Simulation summary

crystal  symmetry  system  theory  remark  calculated lowest direct band-gap energy E_dir [eV]  experimental value
Sb6Se2Te7  Cm  -  DFT (LDA)  doubtful: the gap is so narrow that the bands may be crossed or inverted  0.124  -
titanium orthosilicate  P-42_1m  (001)-oriented surface, 5.7 Å thick  hybrid DFT (HSE06)  -  4.378  -
Na2AgPO4  I-42m  (100)-oriented surface, 12.1 Å thick  hybrid DFT (HSE06)  -  2.197  -
Na2TlAs  P21/m  (010) surface, 4.5 Å film  HISS+SOC  -  1.070  -
La2YScO6  P2_1/c  (010)-oriented surface, 11.8 Å thick  DFT (r2SCAN)  -  3.902  -
cobalt trichloride  R-3  two-dimensional structure, layer number N = 1  MVS  -  1.683  -
FrPbCO3F  P-6m2  (11-20) surface, 8.1 Å film  N12-SX  doubtful: the cells may differ in a second way, such as a distortion that only some of them made, so their differences needn't come from the stated change  4.906  -
Cd4ZnTe5  I-4  (100) surface, 20.2 Å film  hybrid DFT (HSE06)  -  1.583  bulk Cd4ZnTe5 (alloy, F-43m): band gap 1.57 eV (300 K, optical transmission cut-on)
Al4AsSb3  P3m1  (11-20)-oriented surface, 4.3 Å thick  HSEsol  -  2.309  -
Hg3Zn2Te5  Imm2  (010)-oriented surface, 11.2 Å thick  MS-B86bl  -  0.898  -
Ga2TeS  P6_3mc  two-dimensional structure, 2 monolayers  GW (G₀W₀@r2SCAN)  -  1.768  -
YScCSe  P6_3mc  (11-20)-oriented surface, 9.0 Å thick  hybrid DFT (HSE06)  -  1.037  -
TeAsI  P2_1/m  two-dimensional structure, 3 monolayers  rMS-RPBEl  -  1.095  -
NaC  Immm  (010) surface, 16.2 Å film  HSE12  -  4.811  -
LiCdI3  C2/m  two-dimensional structure, 2 monolayers  DFT (LDA)  -  2.512  -
BaSrCdAs2  Cmc2_1  (110)-oriented surface, 8.7 Å thick  hybrid DFT (HSE06)  -  1.245  -